Computed values

formula, symmetry, system, method, V/N [Å³/atom], measured
hexagonal Sr4SiSe2, "P6_3/mmc, hexagonal", -, r²SCAN, 32, -
Er3CoBr3, I4132, no spin, r²SCAN+rVV10, 25, -
tetragonal calcium ruthenium germanide (CaRu2Ge2), "I4/mmm, tetragonal", -, r²SCAN, 18, -
monoclinic copper zirconium oxide (CuZrO3), "P2_1, monoclinic", -, r²SCAN, 11, -
nevskite (BiSe), "P-3m1, trigonal", -, r²SCAN+D4, 30, BiSe (Fm-3m): volume 26.87 Å³/atom (diffraction)
monoclinic silver selenide (Ag4Se), "P2_1/c, monoclinic", -, r²SCAN+rVV10, 18, -
Ho4Ga2AlSi2, P63/mmc, -, r²SCAN, 23, -
Sn2Se2S, R-3m, -, rev-vdW-DF2, 25, -
CuCoAsO5, P21/c, -, r²SCAN+U+rVV10, 9, -
KNi3TeO8, R-3, -, r²SCAN+U, 15, -
triclinic lanthanum niobium selenide (LaNbSe4), "P-1, triclinic", -, r²SCAN+rVV10, 24, -
tetragonal chromium boride (Cr5B3), "I4/mcm, tetragonal", -, r²SCAN, 9, volume 9.18 Å³/atom (diffraction)
monoclinic barium zirconium niobium selenide (BaZrNbSe5), "C2/m, monoclinic", -, r²SCAN, 27, -
Rb2K4CdP2Te, R-3m, -, r²SCAN, 40, -
tetragonal barium iridium oxide (Ba3IrO5), "P42_12, tetragonal", -, r²SCAN, 18, -
orthorhombic V-Rh compound V3Rh5, "Pbam, orthorhombic", -, r²SCAN, 14, -
monoclinic Ge3S5, "C2/c, monoclinic", -, r²SCAN+rVV10, 24, -
MgS2O6F2, P-3, -, r²SCAN+rVV10, 13, -
monoclinic nickel gold zirconium oxide (NiAu2ZrO4), "C2/c, monoclinic", -, r²SCAN+U, 13, -
tetragonal chromium nitride (Cr7N), "P4/nmm, tetragonal", -, r²SCAN, 12, -
HgFeVO4, F-43m, -, r²SCAN+U, 20, -
orthorhombic titanium tantalum carbide (Ti2TaC), "Cmmm, orthorhombic", -, r²SCAN, 14, -
monoclinic zirconium tungsten nitride (ZrW2N4), "C2/m, monoclinic", -, r²SCAN+rVV10, 12, -
tetragonal iron aluminum antimonide (FeAlSb), "P4/mbm, tetragonal", -, r²SCAN+rVV10, 18, -